Q: What does r²SCANh give for trigonal Hf2S3Se3Zr [#156] (+1.5% biaxial strain in the (0001) plane, other dimensions held)?
A: The calculated minimum direct band gap is 1.959 eV.

Task: estimate the r²SCAN result for fcc Co.
Answer: electronic density of states near the Fermi level (within about 0.2 eV) 0.642 states/eV per atom, average band velocity magnitude at EF 5.473 10⁵ m/s, spin polarization P close to the Fermi level -59.95 %, modulus of rigidity (Hill average) 105.8 GPa, aggregate Young's modulus Y (VRH) 271.7 GPa and elastic stiffness c11 282.6 GPa
Experimentally, Co (Fm-3m) has a Young's modulus of 199.7 GPa (β (fcc), 298 K) and a C11 of 225 GPa (298 K). Experimentally, Co (hcp, P63/mmc) has a shear modulus of 76.4 GPa.

Q: What does GGA-PBEsol give for perovskite CoO3Sr (-2% biaxial strain in the (111) plane)?
A: The magnetic moment per atom is 0.49 μ_B/atom.
When unstrained CoO3Sr (cubic perovskite, Pm-3m) is measured, the saturation moment per atom is 0.5 μB.

Q: What does GGA-PBEsol give for GaAlBi2 [P3m1] (-2.4% uniaxial strain along [0001], other dimensions held)?
A: The calculated energy band gap is 0.00 eV.

Q: What does GGA-PBEsol give for rhombohedral CaF4Pb [#166]?
A: The calculated minimum direct band gap is 4.859 eV.

Q: What does GGA-PBE give for monoclinic FeMgO2 [#12] (remark: not the ground state)?
A: The highest spin magnetic moment among all atomic sites is 3.321 Bohr magnetons.

Task: estimate the LDA result for tetragonal As2Cd [#98] (-1% biaxial strain in the (001) plane).
Answer: average volume per atom 23.8 Å^3/atom

Q: What does GGA-PBEsol give for MgHg3Zn2S6 [P3m1] (remark: doubtful: the gap is so narrow that the bands may be inverted)?
A: The effective mass of electrons is 0.06 m₀.

Q: What does LDA give for NbTaCSi [R3m] (at 2.5 GPa)?
A: The electronic density of states near the Fermi level (within about 0.2 eV) is 0.662 states/eV per atom and the average band velocity magnitude at EF is 4.924 10⁵ m/s.

Q: What does BLYP give for trigonal ordered Ga0.5Al0.5N [#156]?
A: The calculated energy band gap is 2.76 eV.

Q: What does PET-OMAD-S (machine-learned potential) give for tetragonal GeSc2Te4 [#119]?
A: The average volume per atom is 28.0 Å^3/atom.

Task: estimate the LDA result for orthorhombic CHf2N2Zr [#44] (+1% biaxial strain in the (001) plane).
Answer: average volume per atom 11.8 Å^3/atom